## Fe2O12S4Sr in P2/m
r2SCAN+U shifted to the HSE06 gap results
refractive index in the long-wavelength limit: 1.86
high-frequency relative permittivity: 3.46
n at 589 nm: 1.94
long-wavelength Δn: 0.049
birefringence at 589 nm: 0.046
Abbe number Vd: 12

## Al3Ba3N5 in P-1
DFT (r2SCAN) results
effective electron mass at 5° to the [011] direction: 0.74 mₑ
effective electron mass at 9° to the [1−11] direction: 1.5 mₑ
effective electron mass at 21° to the [110] direction: 3.8 mₑ

## BiCa4OSb in I4mm
r2SCAN+rVV10 results
m* of holes parallel to the (001) plane: 0.28 mₑ
hole eff. mass (c direction): 0.84 mₑ

## K3PbPu3S8 in R-3m
hybrid DFT (HSE06) results
calculated energy gap: 0.6 eV

## Y4Ru2Zn in R-3m
DFT (r2SCAN) results
magnitude of the Zn quadrupole coupling constant: 1.23 MHz
position of the highest-frequency peak in the zinc NQR spectrum: 0.368 MHz

## Ag2CrS6V2 in C2/m
hybrid DFT (HSE06) results
calculated minimum direct energy gap: 1.03 eV

## β-FeLiO4P
r2SCAN+U results
bulk modulus K: 118 GPa
expt.: FeLiO4P (olivine, Pnma): bulk modulus = 99 GPa (powder, 300 K, equation of state from X-ray diffraction)

## CaBeF4 in I41/a
hybrid DFT (HSE06) results
calculated energy gap: 10.5 eV